Computed values

crystal & space group & system & method & remark & volume [Å³/atom] & experimental value \\
\hline
TiRe3S6Te2 & P3m1 & - & rVV10 & - & 20.4 & - \\
ordered Ge0.5Si0.5O2 & Cc & - & DFT (r2SCAN) & - & 15.4 & - \\
Hg3Ga3Te2SeI3 & P31m & - & PET-OMat-S+D3(BJ) (machine-learned potential) & - & 31.7 & - \\
Mn2Au3Cu & P4/mmm & - & BEEF-vdW & - & 16.5 & - \\
In2AlSb3 & I-4m2 & - & DFT (LDA) & - & 31.6 & - \\
ordered WGe0.5Si1.5 & Amm2 & - & PET-MAD-S 1.6 (machine-learned potential) & - & 13.8 & - \\
ordered Sr0.75Ca0.25Br2 & I4/mmm & - & PET-MAD-S 1.6 (machine-learned potential) & - & 32.8 & - \\
Y4S & R-3m & - & DFT (PBEsol) & - & 27.8 & - \\
VTiSiC3 & P3m1 & - & hybrid DFT (HSE06) & - & 11.4 & - \\
GaAl2BP4 & R3m & - & PET-OMat-S (machine-learned potential) & - & 18.5 & - \\
BaAu2Ga2 & I4/mmm & - & SOGGA & - & 22.1 & - \\
HfAg & P4/nmm & - & DFT (LDA) & - & 18.0 & - \\
KTlHfF6 & P312 & - & DFT (r2SCAN) & - & 19.9 & - \\
β-GaN & - & - & DFT (r2SCAN) & - & 11.4 & GaN (P63mc): volume = 11.52 Å³/atom (diffraction) \\
AgYSSe & R3m & - & DFT (r2SCAN) & - & 22.7 & - \\
Ti2SbS & R3m & - & OFR2 & - & 17.5 & - \\
CdMg2O3 & P3m1 & - & MACE-MPA-0 (machine-learned potential) & - & 13.7 & - \\
SrSn5Te6 & C2/m & - & DFT (PBEsol) & - & 32.1 & - \\
Mg2Cd2Hg2TeS5 & C2 & -1.5% uniaxial strain along [010] & hybrid DFT (HSE06) & - & 26.1 & - \\
Pb3STeSe & C2/m & - & DFT (r2SCAN) & - & 30.2 & - \\
Zr5Ga & Cmmm & - & PET-OMat-S (machine-learned potential) & - & 21.6 & - \\
Ag2ZnPbS4 & I-4 & - & PBEsol+D3(BJ) & - & 22.7 & - \\
K2HgSe & Fm-3m & - & vdW-DF2 & - & 33.6 & - \\
SnSe & P3m1 & - & rVV10 & doubtful: it relaxed to a cell whose proportions differ from the given one's by over 8% & 31.2 & SnSe (Fm-3m): volume = 27.27 Å³/atom (diffraction) \\